First-principles data

Task: estimate the PBE result for a 2D sheet of GaTe (remark: without LO-TO splitting).
Answer: maximum zone-center phonon frequency (no LO-TO splitting) 276 cm⁻¹

Q: What does PBE+D3 give for a sheet of In3GaTe2Se2?
A: The direction-averaged hole mass m_h (harmonic mean) is 0.241 mₑ.

Task: estimate the PBEsol result for YScAl2N4 in P2/m (-1.5% biaxial strain in the (001) plane, other dimensions held).
Answer: calculated E_g 0.41 eV

Q: What does HSE06@PBE give for AsTaBr₈ in P2/m, monoclinic (on the lattice of SbTaBr8)?
A: The calculated E_g is 1.36 eV.

Task: estimate the SevenNet-l3i5 (machine-learned potential) result for PtFe in R3̄m, rhombohedral (remark: not the ground state).
Answer: cell volume per atom 14.0 Å³ per atom
In the lab, PtFe (P4/mmm) shows a volume of 13.70 Å³/atom (diffraction).

Q: What does r2SCAN give for Ba2CoSO6 in C2?
A: The net spin moment is 0.30 μB per atom.

Task: estimate the MACE-MPA-0 (machine-learned potential) result for Nb₃CN₂ in P3̄m1, trigonal.
Answer: cell volume per atom 11.2 Å³ per atom

Q: What does PBEsol give for Ba2RuTaO6 in P4/mmm (+3% biaxial strain in the (001) plane, other dimensions held)?
A: The DOS near E_F (about ±0.2 eV) is 0.305 states/eV per atom, the degree of spin polarisation around E_F is -36.77 %, the highest spin magnetic moment among all atomic sites is 1.004 μB, the E_strain is 30.76 meV/atom and the average in-plane stress (tensile positive) is 11.53 GPa.

Q: What does PBEsol give for Fe2CoPd5 in P4/mmm?
A: The cell volume per atom is 13.5 Å³ per atom.

Task: estimate the AM05 result for SrBiNO₂ in I4/mcm, tetragonal (at 7.5 GPa) (remark: doubtful).
Answer: DOS near E_F (about ±0.2 eV) 0.313 states/eV per atom

Task: estimate the r2SCAN+D3(BJ) result for Bi₈Te₉ in R3̄m, rhombohedral (-1% biaxial strain in the (0001) plane).
Answer: E_strain 1.497 meV/atom and average in-plane stress (tensile positive) -0.697 GPa

Task: estimate the LDA result for MgZnCu in Imma, orthorhombic (+3.6% uniaxial strain along [100], other dimensions held).
Answer: DOS near E_F (about ±0.2 eV) 0.242 states/eV per atom

Q: What does PBEsol give for InBi in P4/nmm, tetragonal (-1.2% uniaxial strain along [001]) (remark: doubtful)?
A: The DOS near E_F (about ±0.2 eV) is 0.299 states/eV per atom.

Q: What does PET-OMat-S (machine-learned potential) give for rhombohedral GeSe (at 2 GPa)?
A: The enthalpy difference with respect to the B1 phase is -12.74 meV/atom.

Q: What does SevenNet-l3i5 (machine-learned potential) give for MnFePt6 in P4/mmm?
A: The ΔE_f is -0.22 eV/atom.

Task: estimate the PBE result for Ni₃Cu₃Sn₂ in R3̄m, rhombohedral (at 10 GPa).
Answer: volume change -6.072 %

Task: estimate the PBEsol result for MgPbO₂ in P4/nmm, tetragonal.
Answer: cell volume per atom 18.0 Å³ per atom

Task: estimate the PBE result for calcite-type MnCO₃.
Answer: highest spin magnetic moment among all atomic sites 4.201 μB
When it is measured, the ordered moment is 5 μB (calcite, for Mn).

Task: estimate the PBEsol result for NbTiV₂Si₄ in Pmmm, orthorhombic (-1% biaxial strain in the (010) plane).
Answer: maximum first-shell bond length around niobium 2.904 Å and strain perpendicular to the (010) plane 1.216 %

Q: What does LDA give for Al4C2Ge in R3m?
A: The cell volume per atom is 13.8 Å³ per atom.

Task: estimate the PBE+D3(BJ) result for MoSSe in Cm, monoclinic (-2.4% biaxial strain in the (100) plane) (remark: doubtful).
Answer: electron effective mass m* 0.47 mₑ

Task: estimate the PBE+D3(BJ) result for WMoSe₂Te₂ in P2₁/m, monoclinic.
Answer: DOS near E_F (about ±0.4 eV) 0.308 states/eV per atom

Q: What does PBE+D3(BJ) give for VPtS₄ in P2/m, monoclinic (on the lattice of VPtSe4)?
A: The net spin moment is 0.19 μB per atom.

Task: estimate the r2SCAN result for NbZrC₂ in P4/nmm, tetragonal (remark: doubtful).
Answer: DOS near E_F (about ±0.2 eV) 0.313 states/eV per atom